How well do first-principles methods describe SrAuSb (P63/mmc)?

### Lattice constant a
| source | value | notes |
|---|---|---|
| DFT (r2SCAN) | 4.72 Å | calculated |
| DFT-PBEsol | 4.684 Å | calculated |
| measured | 4.677 Å | single crystal, powder XRD |
| measured | 4.672 Å | diffraction |

### Volume
| source | value | notes |
|---|---|---|
| hybrid DFT (HSE06) | 28.26 Å³/atom | calculated |
| PET-OMAD-S (machine-learned potential) | 27.23 Å³/atom | calculated |
| HISS | 28.12 Å³/atom | calculated |
| r²SCAN+rVV10 | 27.68 Å³/atom | calculated |
| optB88-vdW | 28.4 Å³/atom | calculated |
| N12 | 27.32 Å³/atom | calculated |
| DFT (r2SCAN) | 28.27 Å³/atom | calculated |
| DFT-PBEsol | 27.29 Å³/atom | calculated |
| DFT (LDA) | 26.4 Å³/atom | calculated |
| PET-OMat-S (machine-learned potential) | 28.96 Å³/atom | calculated |
| measured | 27.40 Å³/atom | diffraction |

### Lattice constant c
| source | value | notes |
|---|---|---|
| DFT-PBEsol | 8.629 Å | calculated |
| DFT (r2SCAN) | 8.796 Å | calculated |
| measured | 8.696 Å | single crystal, powder XRD |
| measured | 8.696 Å | diffraction |